Simulation summary

[MACE-MPA-0 (machine-learned potential)] orthorhombic AgAu(001) slab (space group Imma), 16.2 Å film: surface energy γ = 0.83 J/m2
[HSE06] hexagonal GaPdU (space group P-62m): magnetic moment = 0.78 μB/atom
[HISS] monoclinic Ga2In3As4Sb (space group Cm): theoretical lowest direct bandgap = 0.810 eV
[HSE06] triclinic InScKCsO4 (space group P-1): density ρ = 5.305 g/cm3, mean nearest-neighbour (NN) spacing = 2.354 Å, lattice constant a = 6.608 Å, cell parameter along the b axis = 6.632 Å, c = 7.501 Å, average distance between K and its 6 nearest neighbours = 2.872 Å
[SG4] monoclinic IrTi4Zr(010) slab (space group C2/m), 4.5 Å film (remark: doubtful: it includes the strain energy of another functional's geometry): surface energy γ = 1.97 J/m2
[r2SCAN] orthorhombic Cu2GeSSe2 (space group Cmc21): electron band mass = 0.07 m_0
[PBEsol] tetragonal Ru3W(100) slab (space group I4/mmm), 5.7 Å film: surface energy γ = 3.55 J/m2
[MS-B86bl] mitrofanovite Pt3Te4(11-20) slab (space group R-3m), 6.0 Å film (remark: doubtful: it includes the strain energy of another functional's geometry): surface energy γ = 0.88 J/m2
[HSE06] InPtMg, (110)-oriented film, about 11 Å thick, with Cd for the outermost In: WF = 3.82 eV
[r²SCAN+D3(BJ)] trigonal selenium, aluminum substitutional (Al_Se), 3.7% Al: c = 5.000 Å, average of the 2 shortest interatomic distances from the doping site = 2.492 Å, relative change in volume per atom = -5.057 %
[HSE06] monoclinic FeAs4 (space group C2/m), sulfur at the arsenic position (S_As) (next to 3 As and 1 Fe), 1 in 24 (remark: doubtful: the reference from which the result counts may be unsound): energy of substitution = 1.04 eV
[mBEEF] monoclinic Al8Cu4La (space group C2/m): N(E) within ~0.4 eV of EF = 0.280 states/eV per atom
[r2SCAN] VTiO4, (110)-oriented film, about 14 Å thick ({112} on the underlying tetragonal axes): magnetic moment = 0.17 μB/atom
[HSE06] wolframite-type scandium niobate: theoretical largest Eg near the Fermi energy = 5.141 eV, theoretical HOMO-LUMO energy gap ΔEHL = 5.141 eV [experiment: optical gap = 4.8 eV (from a fit with excitons, not a Tauc plot, at room temperature, by diffuse reflectance, on a powder)]
[MACE-MPA-0 (machine-learned potential)] orthorhombic TlO4Cl(001) slab (space group Pnma), 11.2 Å film: surface energy γ = 0.09 J/m2
[PBEsol] orthorhombic Ir2FeCr (space group Pmm2) (remark: doubtful: the cells may be in different spin or electronic states, so their differences needn't come from the stated change): N(E) within ~0.4 eV of EF = 0.929 states/eV per atom
[PET-OMat-S (machine-learned potential)] monoclinic MoTa6C7 (space group C2/m), scandium at the tantalum position (Sc_Ta) (site 1 of 3), 1 in 18: energy of substitution = -1.05 eV
[mTASK] WMoS3Se (space group Pmc21), sheet, 1 layer: theoretical lowest direct bandgap = 2.018 eV
[vdW-DF-C09] orthorhombic RhIr2W (space group Amm2), neutral antisite rhodium on the tungsten sublattice (Rh_W) (site 2 of 2), 32-atom cell, from the pure elements (remark: doubtful: it includes the strain energy of another functional's geometry): formation energy = 1.68 eV
[HSE06] monoclinic Pd2AsSe (space group P21/c), neutral arsenic vacancy (V_As), 32-atom cell: N(E) within ~0.4 eV of EF = 0.348 states/eV per atom
[PBEsol] Al11InP2Sb10 (space group Amm2): V/N = 28.1 Å³/atom
[PBEsol] tetragonal InSc6Mg (space group P4/mmm), tantalum at the scandium position (Ta_Sc) (next to 2 In, 2 Mg and 8 Sc), 1 in 24: energy of substitution = 0.72 eV
[PBEsol] rhombohedral Np2NSb(11-20) slab (space group R-3m), 8.3 Å film: mean nearest-neighbour (NN) spacing = 2.493 Å, extent of the slab's atomic coordinates along the surface normal = 6.573 Å, shortest interatomic distance = 2.231 Å
[r2SCAN] La5CuBi3 (space group P63/mcm), Ag substituting for Cu, 1 in 4: N(E) within ~0.4 eV of EF = 0.993 states/eV per atom